Calculated properties

## CuMnP2O8 (P21/m)
r2SCAN results
largest spin moment on one atom: 3.710 μB

## SiGe2C (P3m1)
LDA results
remark: doubtful: it includes the strain energy of another functional's geometry
formation energy: 0.58 eV/atom

## ZrHfSi2O8 (I-4m2), at a pressure of 3 GPa
MACE-MPA-0 (machine-learned potential) results
remark: without LO-TO splitting
highest zone-center phonon frequency: 978 cm-1
experiment: ZrHfSi2O8 (alloy, I41/amd) at ambient pressure: highest zone-centre phonon = 1014 cm⁻¹ (Raman spectroscopy)

## Ba2Si (Fm-3m)
PBEsol+SOC results
calculated band gap: 0.00 eV

## PtTaS4 (P2/m), at a pressure of 1 GPa
r2SCAN results
calculated band gap: 0.00 eV

## MoWN2 (Pmm2), -1% strain applied along the [001] axis
PBE results
volume: 10.2 Å³/atom

## WHf2 (Cmmm)
PET-MAD-S 1.6 (machine-learned potential) results
remark: without LO-TO splitting
highest zone-center phonon frequency: 161 cm-1

## Hg2CdMg2Te5 (I-4m2), -1.5% (110) biaxial strain
LDA results
strain normal to the (110) plane: 2.023 %